Simulation summary

At the DFT (r2SCAN) level, Pd8Au3 (C2/m) shows a mean atomic volume of 15.6 Å³/atom.
According to DFT (r2SCAN), Ca₂Cl₂CuO₂ (I4/mmm, #139) has a mean atomic volume of 16.1 Å³/atom. Experimentally, it has a volume of 15.99 Å³/atom (diffraction).
At the r²SCAN+rVV10 level, Br₆RbU (R3̄, #148) shows a K_0 of 14 GPa.
According to DFT (r2SCAN), Pt₃Tm (Pm3̄m, #221) (remark: 4f moments left out) has a net magnetization of 0.00 Bohr magnetons per atom.
According to DFT (r2SCAN), Lu₇Ru₂Te₂(031) surface (Imm2, #44) has an E_surf of 0.90 J m-2.
At the DFT (r2SCAN) level, a neutral O vacancy in Ag4(SO4)Te (P213) shows a M_tot(with vacancy) − M_tot(pristine) of 0.00 Bohr magnetons.
According to r²SCAN, against HSE06's band edges, Ag on Sr's site in Ruddlesden-Popper Sr2TiO4 (I4/mmm) has a donor transition level below the conduction band minimum of 2.33 eV, an acceptor energy level E_A measured from the top of the valence band of 1.19 eV and a trap depth of the deepest defect level, relative to the nearest band edge of 1.19 eV.
According to DFT (r2SCAN), MgSeTeZn(112̄0) surface (R3m, #160) has an E_surf of 0.42 J m-2.